We ran GGA-PBE on cubic NbC in Fm-3m (using the HfC cell parameters) and found that its mean distance to the nearest neighbour is 2.326 Å and its mean distance from the Nb site to its 6 nearest neighbours is 2.326 Å.

We ran SevenNet-l3i5+D3(BJ) (machine-learned potential) on monoclinic ordered Cs0.5Na0.5HO in Pm (remark: without LO-TO splitting) and found that its highest zone-center phonon frequency is 3723 cm-1.

When Sn4SSe2Te in Pmmm is calculated with r²SCAN, the bulk modulus is 53 GPa.

When MnGa4 in Im-3m is calculated with GGA-PBE, the density of states within about 0.4 eV of the Fermi level is 0.337 states/eV per atom and the largest spin moment on one atom is 1.109 μB. Experiment gives it an ordered moment of 0.8 μB (for Mn, at 1.5 K, by neutron powder diffraction, on a polycrystal).

When tetragonal Ba3Zr2O7 in I4/mmm is calculated with r²SCAN, the volume is 16 Å³/atom.

When CrSi2 in P6422 is calculated with optB88-vdW, the hole mass (harmonic mean over directions) is 1.112 m_e. In experiments on it, the hole mass is 5 m_e (C40, density-of-states, approximate).

We ran GGA-PBE on cubic PdSi in Fm-3m and found that its computed band gap is 0.0 eV. As measured, PdSi (B31, Pnma) has a band gap of 0 eV (a metal, no gap).

We ran EAM (force field) on hcp Cu and found that its bulk modulus is 143 GPa. When Cu (Fm-3m) is measured, the bulk modulus is 131 GPa.

We ran GGA-PBEsol on tetragonal ordered AlAs0.5Sb0.5 in P4/mmm (at 4 gigapascals) and found that its density of states within about 0.2 eV of the Fermi level is 0.492 states/eV per atom.

When tetragonal Y2PCl3 in P4/mmm ((100) in-plane biaxial strain of -1.5%) is calculated with GGA-PBEsol (remark: doubtful), the density of states within about 0.2 eV of the Fermi level is 0.230 states/eV per atom.

When face-centered cubic Co is calculated with GGA-PBE, the bulk modulus is 216 GPa. Experiment gives it a bulk modulus of 187 GPa (fcc).

When orthorhombic Cu5NiSn2 in Amm2 is calculated with WC (remark: doubtful: it includes the strain energy of another functional's geometry), the formation energy is -0.1 eV/atom.

We ran MACE-MPA-0 (machine-learned potential) on rhombohedral ordered In0.75Ga0.25P in R3m (uniaxial strain ε = -1.5% along [0001]) and found that its energy relative to the unstrained cell is 1.869 meV/atom and its uniaxial stress, positive in tension is -1.574 GPa.

When rock salt ScBi is calculated with revTPSS, the density of states within about 0.2 eV of the Fermi level is 0.190 states/eV per atom, the mean Fermi velocity is 6.519 10⁵ m/s, the shear modulus (Hill average) is 33.47 GPa, the Young's modulus (Hill average) is 85.49 GPa, the elastic constant C11 is 153.1 GPa and the elastic constant C12 is 19.36 GPa.

When tetragonal ordered GeS0.25Se0.75 in P4/mmm is calculated with GGA-PBE, the volume is 22 Å³/atom.

When zinc blende Sn0.5Ge0.5 (at 6 gigapascals) is calculated with GGA-PBE, the lattice constant a is 6.006 Å, the density is 5.866 g/cm³, the mean distance to the nearest neighbour is 2.601 Å, the shortest distance from Ge to its first shell of neighbours is 2.601 Å, the longest distance from Ge to its first shell of neighbours is 2.601 Å and the change in volume is -9.820 %.

We ran GGA-PBE on 3C-AlN and found that its density is 3.183 g/cm³, its mean distance to the nearest neighbour is 1.908 Å, its lattice constant a is 4.406 Å and its mean distance from the Al site to its 4 nearest neighbours is 1.908 Å. When it is measured, a = 4.38 Å (zincblende, metastable polytype). When AlN (P63mc) is measured, the density is 3.255 g/cm³.

We ran GGA-PBE on fcc W and found that its volume is 16 Å³/atom. In the lab, W (Im-3m) shows a volume of 15.85 Å³/atom (298 K, diffraction).

We ran PET-OMat-S (machine-learned potential) on LaNiAl in P-62m and found that its formation energy is -0.5 eV/atom.

When La2Pd3IrGe4 in P4mm is calculated with AM05 (remark: doubtful: it includes the strain energy of another functional's geometry), the formation energy is -0.8 eV/atom.

We ran PBE+D3(BJ) on orthorhombic V3ReS8 in Pmm2 and found that its volume is 16 Å³/atom.

When tetragonal PdMn in P4/mmm is calculated with r²SCAN, the net magnetic moment is 0.0 μB/atom.

When monoclinic ordered Ba0.5Ca0.5Al3.5Ga0.5 in P2 ((010) in-plane biaxial strain of +2%) is calculated with GGA-PBE, the computed band gap is 0.0 eV.

We ran r²SCAN on orthorhombic ScPb2TaO6 in Pmm2 (+2% strain along [001], no Poisson relaxation) (remark: doubtful) and found that its hole mass (harmonic mean over directions) is 0.649 m_e.